Simulation summary

formula, space group, system, method, result, experiment
Cs₃HSe₂O₈, C2/m, -, diffusion Monte Carlo on cohesion (with LDA's fixed nodes), cohesive energy E_coh from diffusion quantum Monte Carlo 3.66 eV/atom, -
cubic CdSe, F-43m, -, "G0W0@r2SCAN, before the exciton", one-shot GW bandgap before subtracting the exciton binding energy 1.73 eV, -
ordered Hf₀.₂₅Ti₀.₇₅O₂, P2/c, -, "r2SCAN+DMFT at 600 K, paramagnetic", largest instantaneous local magnetic moment along one axis from DMFT 1.13 μ_B; largest long-lived local moment along one axis in paramagnetic DMFT 0.04 μ_B, -
Al₂VO₅, Cmcm, bands: r2scan, DFT (r2SCAN), bandwidth W of the frontier d states 2.20 eV; largest hopping integral in the frontier d bands 0.375 eV; energy spread of the frontier d-orbital levels 0.70 eV, -
ScNi₅P₂, Immm, -, DFT (r2SCAN), volume 12.1 Å³/atom, -
Y₂NpS₃, I4/mmm, -, DFT (r2SCAN), G 50.8 GPa; modulus of elasticity 129 GPa, -
Ag₂Au₃, P4/m, -, DFT (PBEsol), crystallographic density D_x 15.92 g/cm3; energy above the convex hull of competing phases 0 meV/atom; electronic DOS g(E_F) 0.25 per eV per atom, -
YCrO4, I41/a, -, r2SCAN+U, formation energy -2.78 eV/atom, -
CaC₂, I4/mmm, -, DFT (r2SCAN), crystallographic density D_x 2.23 g/cm3; energy above the convex hull of competing phases 94 meV/atom; E_coh per atom 5.91 eV/atom, density 2.22 g/cm³ (C11 tetragonal)
Sr₂CdAs₂, Cmc2₁, -, G0W0@r2SCAN (with r2SCAN's spin-orbit coupling added), calculated lowest direct G₀W₀ quasiparticle gap including SOC 1.37 eV; calculated G0W0+SOC direct–fundamental gap difference 0.00 eV, -
CaSiN2, Cmce, -, r2SCANh, volume 12.5 Å³/atom, "CaSiN2 (Pbca): volume 12.11 Å³/atom (150 K, diffraction)"
AgAsO₂, C2, (001) surface, DFT (r2SCAN), E_surf 0.35 J m⁻², -
Fe3Rh, P4/mmm, (211) surface, DFT (r2SCAN), E_surf 2.65 J m⁻², -
Ni6AlSn, Fm-3m, -, DFT (r2SCAN), magnetization M 0.15 μB per atom, -
NaCa2Cl5, Cmcm, -, "diffusion Monte Carlo on cohesion (with LDA's fixed nodes, against r2SCAN)", ΔE_coh (DMC − DFT) -0.03 eV/atom, -
Mn₃Fe₃Ga₂, P-4m2, -, DFT (r2SCAN), formation energy -0.10 eV/atom, -